DFT results

compound & symmetry & case & method & result & experiment \\
\hline
NaLiAu4 & F-43m & - & r²SCAN & total magnetic moment per atom 0.00 μB per atom & - \\
KSbSn & P6$_3$mc & - & r²SCAN+rVV10 & average electron effective mass 0.25 mₑ & - \\
Br$_2$H$_2$Th & Cmcm & - & optB86b-vdW & heat of formation -0.96 eV atom⁻¹ & - \\
CaH$_6$LuNa & P$\bar{6}$ & - & r²SCAN & ρ 4.19 g cm⁻³; decomposition energy (negative if stable) -21 meV per atom; E$_{coh}$ per atom 3.00 eV atom⁻¹ & - \\
NaMgF$_3$ (sodium magnesium trifluoride) & R3c & - & r²SCAN & heat of formation -3.50 eV atom⁻¹ & NaMgF3 (Pnma): formation enthalpy = -1716 kJ/mol (298 K) \\
B$_5$H$_2$InO$_{10}$ & C2 & - & r²SCAN & volume per atom 8.0 Å3/atom & - \\
As$_2$IKO$_3$ & R3m & - & r²SCAN+rVV10 & volume per atom 21.6 Å3/atom & - \\
Sr2CoO3 & C2/m & transition: Curie & r²SCAN linear response, Monte Carlo & T$_C$ (linear response) 60 K & - \\
orthorhombic caesium tin bromide & Pnma & - & r²SCAN+rVV10 & ρ 4.30 g cm⁻³; decomposition energy (negative if stable) 0 meV per atom; E$_{coh}$ per atom 3.09 eV atom⁻¹ & - \\
AgCuS & Cmcm & - & HSE & computed energy band gap 1.21 eV & AgCuS (room-temperature orthorhombic (beta), Cmc21): band gap = 0.9 eV (optical diffuse reflectance) \\
Cr3Si-type Mo$_3$Os & - & - & r²SCAN & ρ 12.94 g cm⁻³; decomposition energy (negative if stable) 26 meV per atom; E$_{coh}$ per atom 6.24 eV atom⁻¹; density of states at the Fermi energy 0.91 per eV per atom & density = 13.1 g/cm³ (approximate) \\
BI$_3$ (triiodoborane) & P6$_3$/mmc & - & r²SCAN+rVV10 & heat of formation 0.02 eV atom⁻¹ & BI3 (P63/m): formation enthalpy = -37 kJ/mol \\